Formula, Symmetry, System, observed, Theory, Cell parameter a [Å], Unit-cell parameter b [Å], Lattice parameter c [Å], Theoretical density [g cm⁻³], Average nearest-neighbour interatomic distance [Å]
HAlO2, Pmn21, at 10 GPa, "HAlO2 (Pmn21): a = 2.83 Å (single crystal, 295 K, single-crystal X-ray diffraction, on the paper's own axes); HAlO2 (δ, Pmn21) at ambient pressure: density = 3.533 g/cm³", GGA-PBE, 2.820, 4.165, 4.672, 3.631, 1.352